First-principles data

compound, symmetry, case, expt., method, calculated electronic band gap [eV]
Rh3NiAl6, P3m1, "(11-20) surface, 8.2 Å film", -, hybrid DFT (HSE06), 0.00
Ba2Nb2O7, "C2/m, no. 12", -, -, HISS+SOC, 6.58
Rb2MgCl2I2, I4/mmm, "(100) surface, 12.7 Å film", -, hybrid DFT (HSE06), 4.15
(100)-oriented ThPt2 surface, "I4/mmm, no. 139", 8.3 Å thick, "bulk ThPt2 (I4/mmm): band gap = 0 eV (metallic, no gap)", DFT (PBEsol), 0.00
(101)-oriented Ta4CoSi surface, "P4/mcc, no. 124", 3.9 Å thick, -, hybrid DFT (HSE06), 0.00
BaZn2AlSn, I4mm, "(100) surface, 4.6 Å film", -, DFT (PBEsol), 0.00
(10-10)-oriented FeCoNi2 surface, "P-3m1, no. 164", 6.4 Å thick, -, hybrid DFT (HSE06), 0.00
SnPt2S2Se4, "C2/m, no. 12", -, -, DFT (r2SCAN), 0.86
cubic rubidium tribromoplumbate, -, -, -, mTASK, 3.14
(10-10)-oriented CaPtSn surface, "P-62m, no. 189", 6.4 Å thick, -, hybrid DFT (HSE06), 0.00
MgAgCu2, "I-4m2, no. 119", -, -, hybrid DFT (HSE06), 0.00
Au3Sb2, -, "thin (0001)-oriented layer, with a thickness of about 8 Å", -, PBEsol+SOC, 0.00
SnTiS2Te2, "Imm2, no. 44", -, -, DFT (PBEsol), 0.00
Ca5Pd4Ag, "P4/mmm, no. 123", -, -, HSE12s, 0.00
CoCuAl, P21/m, "(100) surface, 7.7 Å film", -, hybrid DFT (HSE06), 0.00
Zr2TiNi, "P4/mmm, no. 123", -, -, optB88-vdW, 0.00
Cs2U2HfTiTe10, P2/m, -, -, DFT (r2SCAN), 0.00
Co3PtNi3, "P6_3/m, no. 176", -, -, DFT (r2SCAN), 0.00
(101)-oriented La6Sn3O2 surface, "I4/mmm, no. 139", 4.8 Å thick, -, hybrid DFT (HSE06), 0.00
(10-10)-oriented Y3NiIn5 surface, "P-62m, no. 189", 19.1 Å thick, -, vdW-DF-cx, 0.00
InGaSe2, P3m1, "sheet, 1 layer", -, r²SCAN+D3(BJ), 2.02
(100)-oriented Ni4Cu5 surface, "I4/mmm, no. 139", 11.2 Å thick, -, DFT (PBEsol), 0.00
(100)-oriented KAu3Sn3 surface, "Pmmn, no. 59", 7.0 Å thick, -, HSE12s, 0.00
BaCaAsF, -, "thin (101)-oriented layer, ≈8-Å-thick layer with the outermost Ca substituted by Pb, indices in the ordered crystal's lattice basis", -, sX-LDA, 1.13
YSc4AlN6, "P3m1, no. 156", -, -, DFT (r2SCAN), 0.48
(11-20)-oriented Ga2Al2NP3 surface, "R3m, no. 160", 9.2 Å thick, -, DFT (LDA), 1.19
BaMg2AuSi, "I4mm, no. 107", -, -, HSEsol, 0.00
NaFeF3, Pnma, "(001) surface, 8.1 Å film", -, WC, 0.00
AgBi2S3Cl, "P2_1/m, no. 11", -, -, DFT (LDA), 0.54
CaMgYZn, "P4mm, no. 99", -, -, DFT (r2SCAN), 0.00
uranium dinitride (UN2), "Fm-3m, no. 225", -, -, PBEsol+SOC, 0.54
TiRuRhAl, F-43m, "(110) surface, 6.4 Å film", -, hybrid DFT (HSE06), 0.00